DFT results

Sn2SeCl2 [R-3m] was studied in HSE06, where its calculated minimum vertical gap between the valence and conduction bands equals 1.48 eV, its calculated SOC-corrected band gap equals 1.42 eV and its calculated direct band gap with SOC equals 1.42 eV. Rb2Li2ZrO4 [C2/m] was studied in HSE06, where its calculated minimum vertical gap between the valence and conduction bands equals 5.28 eV and its calculated SOC-corrected band gap equals 5.10 eV. Na2CrSiO4(CO3) [P21/m] was studied in HSE06, where its calculated minimum vertical gap between the valence and conduction bands equals 2.52 eV. Ba₂SrPoO₆ [R3̄, No. 148] was studied in HSE06, where its calculated minimum vertical gap between the valence and conduction bands equals 3.72 eV, its calculated SOC-corrected band gap equals 3.52 eV and its calculated direct band gap with SOC equals 3.77 eV. Within HSE06, BaAgP [Cmcm, No. 63] is found to have a calculated minimum vertical gap between the valence and conduction bands of 0.65 eV and a calculated SOC-corrected band gap of 0.64 eV. Within HSE06, CeAgBr4 [P2/m] is found to have a calculated minimum vertical gap between the valence and conduction bands of 3.60 eV. MgCdSn₂P₄ [I4̄, No. 82] was studied in HSE06, where its calculated minimum vertical gap between the valence and conduction bands equals 1.72 eV, its calculated SOC-corrected band gap equals 1.70 eV and its calculated direct band gap with SOC equals 1.70 eV. In the lab, SrSiN2 (P21/c) shows a band gap of 4.2 eV (powder, diffuse reflectance) and an optical gap of 4.2 eV (roughly, at an unstated temperature). Within HSE06, SrSiN2 [I-42d] is found to have a calculated minimum vertical gap between the valence and conduction bands of 4.79 eV and a calculated SOC-corrected band gap of 4.61 eV. orthorhombic RbH₂AsO₄ was studied in HSE06, where its calculated minimum vertical gap between the valence and conduction bands equals 6.05 eV and its calculated SOC-corrected band gap equals 6.06 eV. Within r²SCAN, SrHgAs2O7 [P-1] is found to have a calculated minimum vertical gap between the valence and conduction bands of 2.17 eV and a calculated SOC-corrected band gap of 2.06 eV. Within r²SCAN+rVV10, Na₃NpSb₂Se₆ [C2/m, No. 12] is found to have a calculated minimum vertical gap between the valence and conduction bands of 1.24 eV and a calculated SOC-corrected band gap of 0.94 eV. Hg₄CdAs₂I₄ [P2₁, No. 4] was studied in HSE06, where its calculated minimum vertical gap between the valence and conduction bands equals 1.63 eV, its calculated SOC-corrected band gap equals 1.48 eV and its calculated direct band gap with SOC equals 1.48 eV. Within HSE06, C₈H₈FNO₂ [P2₁/c, No. 14] is found to have a calculated minimum vertical gap between the valence and conduction bands of 5.11 eV and a calculated SOC-corrected band gap of 4.95 eV. Li₂SnN₂ [P3̄m1, No. 164] was studied in HSE06, where its calculated minimum vertical gap between the valence and conduction bands equals 3.44 eV, its calculated SOC-corrected band gap equals 3.18 eV and its calculated direct band gap with SOC equals 3.44 eV. Within HSE06, Ag₅(PO₄)Se [P4/nmm, No. 129] is found to have a calculated minimum vertical gap between the valence and conduction bands of 1.71 eV and a calculated SOC-corrected band gap of 1.34 eV. Sr2Ge [Fm-3m] was studied in HSE06, where its calculated minimum vertical gap between the valence and conduction bands equals 0.76 eV and its calculated SOC-corrected band gap equals 0.75 eV. Within HSE06, Na₂Cm₂Ti₃O₁₀ [I4/mmm, No. 139] is found to have a calculated minimum vertical gap between the valence and conduction bands of 3.53 eV and a calculated SOC-corrected band gap of 3.31 eV. Hf₂ON₂ [Cc, No. 9] was studied in HSE06, where its calculated minimum vertical gap between the valence and conduction bands equals 3.58 eV, its calculated SOC-corrected band gap equals 3.54 eV and its calculated direct band gap with SOC equals 3.54 eV. AcAl₂AmO₆ [P4₂/ncm, No. 138] was studied in r²SCAN, where its calculated minimum vertical gap between the valence and conduction bands equals 0.36 eV and its calculated SOC-corrected band gap equals 0.00 eV. NaLi2PuCl8 [P-1] was studied in r²SCAN+rVV10, where its calculated minimum vertical gap between the valence and conduction bands equals 0.44 eV and its calculated SOC-corrected band gap equals 0.51 eV. MnAs4S7 [C2/m] was studied in HSE06, where its calculated minimum vertical gap between the valence and conduction bands equals 1.11 eV. Within HSE06, NaIn₄I₅ [I4/m, No. 87] is found to have a calculated minimum vertical gap between the valence and conduction bands of 2.10 eV, a calculated SOC-corrected band gap of 2.04 eV and a calculated direct band gap with SOC of 2.04 eV. Gd₆FeCl₁₀ [P1̄, No. 2] was studied in HSE06, where its calculated minimum vertical gap between the valence and conduction bands equals 1.02 eV. Within HSE06, CdH₂SeBr₂ [Cmc2₁, No. 36] is found to have a calculated minimum vertical gap between the valence and conduction bands of 4.02 eV and a calculated SOC-corrected band gap of 3.90 eV. Within HSE06, KPr(SO₄)₂ [P1̄, No. 2] (remark: 4f levels left out) is found to have a calculated minimum vertical gap between the valence and conduction bands of 7.50 eV. When Cu2ZnSn(S0.25Se0.75)4 (alloy, kesterite, I-4) is measured, the optical gap is 1.1 eV (film, solar cell absorber, S/(S+Se) ratio by EDS, external quantum efficiency). Cu2ZnSnSe3S [Cm] was studied in HSE06, where its calculated minimum vertical gap between the valence and conduction bands equals 0.72 eV, its calculated SOC-corrected band gap equals 0.68 eV and its calculated direct band gap with SOC equals 0.68 eV. RaCaGdBiO₆ [C2/c, No. 15] was studied in r²SCAN, where its calculated minimum vertical gap between the valence and conduction bands equals 2.58 eV and its calculated SOC-corrected band gap equals 2.31 eV. Within HSE06, CuCd(AsO₄)(OH) [Pnma, No. 62] is found to have a calculated minimum vertical gap between the valence and conduction bands of 3.42 eV. TlIn2AlF6 [P-1] was studied in HSE06, where its calculated minimum vertical gap between the valence and conduction bands equals 3.18 eV, its calculated SOC-corrected band gap equals 2.74 eV and its calculated direct band gap with SOC equals 3.05 eV. GePTe [Pnna] was studied in HSE06, where its calculated minimum vertical gap between the valence and conduction bands equals 1.68 eV, its calculated SOC-corrected band gap equals 1.58 eV and its calculated direct band gap with SOC equals 1.68 eV. Within HSE06, AgCrIrO₆ [P3̄1c, No. 163] is found to have a calculated minimum vertical gap between the valence and conduction bands of 0.23 eV. Within HSE06, ScPaVO₆ [C2, No. 5] is found to have a calculated minimum vertical gap between the valence and conduction bands of 2.84 eV and a calculated SOC-corrected band gap of 2.83 eV.